Q: What does PBE give for GaIn$_2$ScO$_6$ [R3]?
A: The calculated band gap is 2.43 eV.

Task: estimate the PBE result for Hf$_2$BiKSe$_6$ [P4/mmm].
Answer: calculated band gap 0.00 eV

Q: What does HSEsol give for NbSTe [P$\bar{6}$m2]?
A: The calculated band gap is 0.00 eV.

Q: What does PBEsol give for Sr$_2$PH [P4/mmm]?
A: The calculated band gap is 0.00 eV.

Q: What does r2SCAN give for vacancy-ordered double perovskite SnRb$_2$Cl$_6$ (-1.5% [110] uniaxial strain)?
A: The calculated band gap is 3.00 eV.
In the lab, unstrained SnRb2Cl6 (Fm-3m) shows an optical gap of 4.42 eV (powder, diffuse reflectance).

Q: What does HSEsol give for PtSe [P4$_2$/mmc]?
A: The calculated band gap is 0.87 eV.

Q: What does LDA give for Ge$_2$BiSb$_3$Te$_8$ [R3m] (under biaxial strain of +1% in the (0001) plane, other dimensions fixed)?
A: The calculated band gap is 0.00 eV.

Task: estimate the HSE06@PBE result for SnSO$_4$ [Pnma].
Answer: calculated band gap 4.97 eV